r2SCAN meta-GGA run on Zn16Sn16As24N8Cl (P2), no spin finished: ΔE_f = -0.10 eV/atom
HSE06+D3 run on Cl3HgTl (No. 62) finished: ΔE_f = -0.96 eV/atom
r2SCAN meta-GGA run on calcite-type InBO3 (R-3c) finished: ΔE_f = -2.29 eV/atom
r2SCAN meta-GGA run on GeRu (No. 221) finished: ΔE_f = -0.22 eV/atom
r2SCANh run on BaBi2O6 (No. 162) finished: ΔE_f = -1.46 eV/atom
r2SCAN+rVV10 run on wurtzite beryllium telluride (No. 186) finished: ΔE_f = -0.46 eV/atom
r2SCAN meta-GGA run on chromium tetraphosphide (No. 15) finished: ΔE_f = -0.31 eV/atom
r2SCANh run on Sr24GaSb8O3(BO3)7 (P-6m2) finished: ΔE_f = -2.55 eV/atom
r2SCAN meta-GGA run on NPbZr2 (No. 194) finished: ΔE_f = -1.10 eV/atom
r2SCAN meta-GGA run on Cu2HgIn2S5 (No. 20) finished: ΔE_f = -0.55 eV/atom
r2SCAN meta-GGA run on TlAgTe2 (P4/nmm) finished: ΔE_f = -0.20 eV/atom [experiment: TlAgTe2 (phase not stated): formation enthalpy -0.161 eV/atom (298 K, EMF)]
r2SCAN meta-GGA run on B16Nb15Si (No. 35) finished: ΔE_f = -0.74 eV/atom
r2SCAN meta-GGA run on InPt2U2 (No. 136), spin-paired calculation finished: ΔE_f = -0.56 eV/atom
r2SCAN+rVV10 run on CrB-type GaSc finished: ΔE_f = -0.69 eV/atom
r2SCAN meta-GGA run on B2 ScRu (Pm-3m) finished: ΔE_f = -0.56 eV/atom [experiment: formation enthalpy -89 kJ/mol (powder, direct synthesis calorimetry)]
r2SCAN+rVV10 run on La2O5Zr (No. 62) finished: ΔE_f = -3.78 eV/atom
r2SCAN+rVV10 run on KSmGeSe4 (P21) finished: ΔE_f = -1.33 eV/atom
r2SCAN meta-GGA run on ZrIr2Si2 (P4/nmm) finished: ΔE_f = -1.01 eV/atom
r2SCAN+rVV10 run on Pd8RuSe15 (R3) finished: ΔE_f = -0.20 eV/atom
r2SCAN meta-GGA run on Nb5RhTa6 (No. 71) finished: ΔE_f = -0.12 eV/atom
r2SCAN meta-GGA run on S5Sc6 (No. 166) finished: ΔE_f = -1.86 eV/atom
r2SCAN+rVV10 run on scheelite-type calcium molybdate finished: ΔE_f = -2.81 eV/atom [experiment: formation enthalpy -1541.4 kJ/mol (single crystal, 298 K)]
r2SCAN+U+rVV10 run on BaGd2NiO5 (No. 71) finished: ΔE_f = -3.07 eV/atom
r2SCANh run on Al4Cu4O32S7Te (No. 8) finished: ΔE_f = -1.65 eV/atom
r2SCAN+rVV10 run on La2Se4Sr (No. 122) finished: ΔE_f = -2.38 eV/atom
r2SCAN+rVV10 run on La3PtSn (No. 62) finished: ΔE_f = -0.90 eV/atom
r2SCAN+rVV10 run on Bi2Se (No. 164) finished: ΔE_f = -0.19 eV/atom
HSE06 hybrid DFT run on As3In5Se3 (No. 8) finished: ΔE_f = -0.48 eV/atom
r2SCAN meta-GGA run on C4O2Ti9 (No. 165) finished: ΔE_f = -1.30 eV/atom
r2SCAN meta-GGA run on Al3Ca7N2 (No. 65) finished: ΔE_f = -0.59 eV/atom
r2SCAN meta-GGA run on FeNb4S8 (P63/mmc) finished: ΔE_f = -1.21 eV/atom
r2SCAN meta-GGA run on In3GaO6 (Ia-3) finished: ΔE_f = -1.87 eV/atom